A 2D form of Hf$_{2}$TiSe$_{6}$ was studied in rMS-RPBEl, where its calculated widest gap near the Fermi level equals 0.429 eV and its calculated gap between filled and empty levels equals 0.429 eV. NaLi2BiBr6 in R3 was studied in B1WC, where its calculated widest gap near the Fermi level equals 4.336 eV and its calculated gap between filled and empty levels equals 4.336 eV. Na4H12N8C8O11F in Cm was studied in HISS (remark: doubtful), where its calculated widest gap near the Fermi level equals 2.924 eV. tetragonal PdS was studied in PBE0, where its calculated widest gap near the Fermi level equals 1.542 eV and its calculated gap between filled and empty levels equals 1.542 eV. As measured, it has a band gap of 1.6 eV. Within HSE, P incorporated on the O sublattice (site 1 of 3) in Ag$_{2}$BiO$_{3}$ in No. 34 (1 in 12) is found to have a calculated widest gap near the Fermi level of 1.007 eV and a calculated gap between filled and empty levels of 0.000 eV. Experiment gives undoped Ag2BiO3 (orthorhombic Pnn2) a band gap of 1.25 eV (ceramic, spectroscopic ellipsometry). Within DD-RSH-CAM, a neutral In vacancy in InAlSb2 in P-4m2 (32-atom cell) (remark: doubtful: the cells may be in different spin or electronic states, so their differences needn't come from the stated change) is found to have a calculated widest gap near the Fermi level of 0.324 eV. Within HSE, La substituting for Mo in wolframite-type NiMoO4 in P2/c (1 in 4) (remark: not the ground state) is found to have a calculated widest gap near the Fermi level of 1.293 eV, a calculated gap between filled and empty levels of 1.293 eV, a net spin moment of the cell of 5 μB and a largest spin moment on one atom of 1.728 μB. When undoped NiMoO4 (P2/c) is measured, the band gap is 1.7 eV (polycrystal, 295 K, optical reflectance edge). Within HSE, a neutral K-site vacancy in KCu$_{2}$BiCl$_{6}$ in No. 148 (40-atom cell) is found to have a calculated widest gap near the Fermi level of 3.171 eV, a calculated gap between filled and empty levels of 0.000 eV, a net spin moment of the cell of 1 μB and a largest spin moment on one atom of 0.116 μB.